Simulation summary

- U$_{3}$Pt$_{3}$Sn$_{4}$ (#220): DFT (PBEsol) (remark: not the ground state) unit-cell parameter a 9.546 Å
- PdNi4S8 (F-43m), (001) surface, 4.7 Å film: DFT (r2SCAN) γ$_{surf}$ 0.35 J/m²
- CdAs$_{2}$ (#98), Zn-on-Cd substitution (ZnCd), 1 in every 8 substituted: HSEsol computed widest DOS gap near the Fermi level E$_{F}$ 0.857 eV, computed E$_{gap}$ (HOMO-LUMO) 0.857 eV [lab value: undoped CdAs2 (tetragonal, I4122): band gap = 1.0 eV]
- (010)-oriented Ag$_{2}$TlAsS$_{4}$ surface (#23), 10.1 Å thick layer: DFT (PBEsol) ionisation energy 5.16 eV
- Engel's salt (KMgH$_{9}$C$_{2}$O$_{10}$), neutral O interstitial (O$_{\mathrm{i}}$), supercell of 46 atoms: hybrid DFT (HSE06) (remark: doubtful) computed widest DOS gap near the Fermi level E$_{F}$ 3.828 eV
- Pb4S3Se (Cmmm): DFT (r2SCAN) unit-cell parameter a 8.521 Å, lattice constant b 12.05 Å, c-axis length 4.262 Å
- ordered Zr$_{0.75}$Ti$_{0.25}$N (#139), neutral Zr vacancy (VZr) (site 1 of 2), supercell of 32 atoms: r²SCAN+rVV10 electronic density of states near the Fermi level (within about 0.4 eV) 0.331 states/eV per atom
- AuCu$_{6}$Sn$_{5}$ (#6), Ge-on-Sn substitution (GeSn) (site 4 of 5), 1 in every 10 substituted: DFT (r2SCAN) average bond length at the dopant site (6 nearest neighbors) 2.522 Å, ΔV$_{atom}$/V$_{atom}$ -3.592 %
- LiLa$_{2}$FeO$_{6}$ (#148), Au-on-Fe substitution (AuFe), 1 in every 4 substituted: DFT (r2SCAN) (remark: not the ground state) net spin magnetization integrated over the cell 9 μ_B, maximum site-projected spin moment 2.467 μ_B
- FeCo$_{8}$Ni (#6), Ag-on-Fe substitution (AgFe), 1 in every 4 substituted: DFT (r2SCAN) electronic density of states near the Fermi level (within about 0.4 eV) 0.812 states/eV per atom, spin polarization near E$_{F}$ -70.02 %, net spin magnetization integrated over the cell 68.03 μ_B, maximum site-projected spin moment 2.920 μ_B
- ordered In$_{0.6}$Ga$_{0.4}$As$_{0.6}$Sb$_{0.4}$ (#44): DFT-LDA computed E$_{g}$ 0.00 eV
- (010)-oriented K$_{2}$AuAgO$_{4}$ surface (#38), 10.7 Å thick layer: DFT-LDA (remark: doubtful: it includes the strain energy of another functional's geometry) γ$_{surf}$ 0.32 J/m²
- GaS (#166), Cd-on-Ga substitution (CdGa), 1 in every 14 substituted: r²SCAN+D3(BJ) computed widest DOS gap near the Fermi level E$_{F}$ 1.730 eV, computed E$_{gap}$ (HOMO-LUMO) 0.000 eV [lab value: GaS (3-layer polytype, R-3m): band gap = 2.55 eV (film, room-temperature photoluminescence)]
- (100)-oriented Sn$_{2}$HgBi$_{2}$ surface (#127), 4.3 Å thick layer: DFT (PBEsol) γ$_{surf}$ 0.32 J/m²
- Ag$_{2}$PdO$_{2}$ (#71): mBJ computed widest DOS gap near the Fermi level E$_{F}$ 0.867 eV, computed E$_{gap}$ (HOMO-LUMO) 0.867 eV
- ScOF (Fddd), Mg substituting for Sc, 1 in 8: DFT (r2SCAN) net spin magnetization integrated over the cell 1 μ_B, maximum site-projected spin moment 0.199 μ_B
- In$_{6}$Ga$_{2}$N$_{5}$As$_{3}$ (#156), neutral O at an interstitial site (O$_{\mathrm{i}}$), 48-atom supercell, referenced to the pure elements: DFT (r2SCAN) (remark: doubtful: the cells may differ in a second way, such as a distortion that only some of them made, so their differences needn't come from the stated change) energy of formation -2.30 eV
- LuMn$_{2}$Ge$_{2}$ (#139): hybrid DFT (HSE06) electronic density of states near the Fermi level (within about 0.2 eV) 0.323 states/eV per atom, spin polarization near E$_{F}$ -22.84 %, maximum site-projected spin moment 3.635 μ_B [lab value: ordered moment = 2.32 μB (polycrystal, for Mn, 2 K, neutron powder diffraction)]
- La2CoAg (P21/m), (010) surface, 8.9 Å film: r²SCAN+rVV10 vacuum work function 2.72 eV
- Sc5Al3N8 (P2/m), Hg substituting for Al (site 1 of 2), 1 in 6: DFT (r2SCAN) (remark: doubtful: the moment doesn't fit the electron count, so bands are partly filled on this k-mesh) net spin magnetization integrated over the cell 0.875 μ_B, maximum site-projected spin moment 0.177 μ_B
- YAlGe (#139), La-on-Y substitution (LaY), 1 in every 10 substituted: r²SCAN+SOC (remark: doubtful: it includes the strain energy of another functional's geometry) substitution energy 0.27 eV
- Nb$_{12}$Pd$_{3}$In (#47), neutral Nb vacancy (VNb) (site 1 of 5), 32-atom supercell, referenced to the pure elements: hybrid DFT (HSE06) (remark: doubtful: it includes the strain energy of another functional's geometry) energy of formation 2.77 eV
- (100)-oriented GeTe surface (#83), 11.1 Å thick layer: DFT-LDA (remark: doubtful: it includes the strain energy of another functional's geometry) γ$_{surf}$ 0.18 J/m²
- V$_{3}$Rh$_{2}$Pt (#123): hybrid DFT (HSE06) (remark: doubtful: it includes the strain energy of another functional's geometry) formation enthalpy -0.53 eV/atom
- Rh$_{2}$In$_{2}$Sn, (10-10) film, approximately 8 Å thick, indexed in the unit cell of the ordered structure: SOGGA vacuum work function 4.44 eV
- Sr$_{2}$CuO$_{2}$BrI (#107): DFT (PBEsol) mean atomic volume 21.2 Å³ per atom
- zinc-blende HgS, Zr-on-Hg substitution (ZrHg), x_Zr = 6.25%: DFT (PBEsol) computed E$_{gap}$ (HOMO-LUMO) 0.000 eV
- (100)-oriented CrCoPt$_{2}$ surface (#139), 5.6 Å thick layer: optPBE-vdW (remark: not the ground state) magnetic moment 1.28 μB per atom
- 3R-AgInO$_{2}$, Hg-on-In substitution (HgIn), 1 in every 7 substituted: DSH computed E$_{gap}$ (HOMO-LUMO) 0.000 eV
- Sr$_{2}$OTe (#63): MACE-MPA-0 (machine-learned potential) mean atomic volume 28.8 Å³ per atom
- (100)-oriented Ir$_{2}$Pt surface (#139), 9.6 Å thick layer: optB88-vdW vacuum work function 5.33 eV
- ordered Hf$_{0.6}$Zr$_{0.4}$S$_{1.6}$Te$_{0.4}$ (#164), neutral Zr-on-Hf antisite (ZrHf) (site 2 of 2), 45-atom supercell, referenced to the pure elements: PET-OMat-S (machine-learned potential) (remark: doubtful: it includes the strain energy of another functional's geometry) energy of formation 0.06 eV